Calculated properties

Q: What does DFT-LDA give for Sc3ZnAl2 [P4/mmm] (-3% biaxial strain in the (110) plane)?
A: The volume is 17 Å³/atom.

Task: estimate the r²SCANh result for Na2ClBr [P4/mmm].
Answer: volume 24 Å³/atom

Task: estimate the DFT (PBEsol) result for NaTlTeSe4 [Cm].
Answer: volume 27 Å³/atom

Task: estimate the BEEF-vdW result for NiAg2 [I4/mmm].
Answer: volume 16 Å³/atom

Task: estimate the BLYP result for HfZr2Au [P4/mmm].
Answer: volume 22 Å³/atom

Q: What does r2SCAN meta-GGA give for Pb3SnS4 [R-3m] (+1.2% biaxial strain in the (0001) plane)?
A: The volume is 26 Å³/atom.

Q: What does SevenNet-0 (machine-learned potential) give for MoIrCuAl3 [P2/m]?
A: The volume is 17 Å³/atom.

Q: What does AM05 give for Li3H3I2ClBr3 [Cm] (-0.5% biaxial strain in the (001) plane)?
A: The volume is 26 Å³/atom.

Task: estimate the r2SCAN meta-GGA result for InGaP2 [Cm].
Answer: volume 23 Å³/atom

Task: estimate the SevenNet-l3i5 (machine-learned potential) result for Hg3CdSSe3 [R3m].
Answer: volume 24 Å³/atom

Task: estimate the r²SCAN+D4 result for Cu3O [P-31m] (at 6 GPa).
Answer: volume 10 Å³/atom

Task: estimate the PET-OMAD-S (machine-learned potential) result for Ag2Ga2S3Se [C2].
Answer: volume 22 Å³/atom

Q: What does HSEsol give for NaAgCdPbO4 [I-4]?
A: The volume is 16 Å³/atom.

Task: estimate the DFT (PBEsol) result for Sn2GeSi [P3m1].
Answer: volume 28 Å³/atom

Task: estimate the GFN1-xTB (tight binding) result for Ga2AlBP4 [R3m] (-0.75% biaxial strain in the (11-20) plane).
Answer: volume 19 Å³/atom

Q: What does r2SCAN meta-GGA give for V4NiPd [Cmmm]?
A: The volume is 13 Å³/atom.

Q: What does r²SCAN+rVV10 give for ScHfZnCd [P4mm]?
A: The volume is 19 Å³/atom.

Q: What does DFT (PBEsol) give for InAl3BSb5 [R3m]?
A: The volume is 28 Å³/atom.

Q: What does DFT (PBEsol) give for Ca2Mg2AsTe2Cl [Imm2]?
A: The volume is 26 Å³/atom.

Q: What does PET-MAD-S 1.6 (machine-learned potential) give for ThNBr [P4/nmm]?
A: The volume is 22 Å³/atom.

Q: What does PBEsol+D3 give for Al2Si2O7 [C2/m]?
A: The volume is 10 Å³/atom.

Q: What does DFT (PBEsol) give for YAlO3 [Imma] (-1% uniaxial strain along [100])?
A: The volume is 10 Å³/atom.
Experimentally, unstrained YAlO3 (P63/mmc) has a volume of 12.34 Å³/atom (diffraction).

Q: What does r2SCAN meta-GGA give for Y2Zn6Mg [P-3m1]?
A: The volume is 19 Å³/atom.

Task: estimate the optB88-vdW result for SnMg3O4 [P-4m2].
Answer: volume 14 Å³/atom